Simulation summary

When Mg3RhAg2 (space group P4/mmm) is calculated with r2SCAN+SOC, the DOS near EF (about ±0.2 eV) is 0.284 states/eV per atom.
We ran DFT (r2SCAN) on cubic trivanadium silicide and found that its cell parameter a is 4.678 Å, its calculated density is 5.869 g/cm3, its average nearest-neighbor distance is 2.408 Å, its min. Si–1NN distance is 2.615 Å and its first-shell Si bond distance (max.) is 2.615 Å. When it is measured, a = 4.732 Å (diffraction) and the density is 5.67 g/cm³ (A15, fast-neutron irradiated, hydrostatic weighing).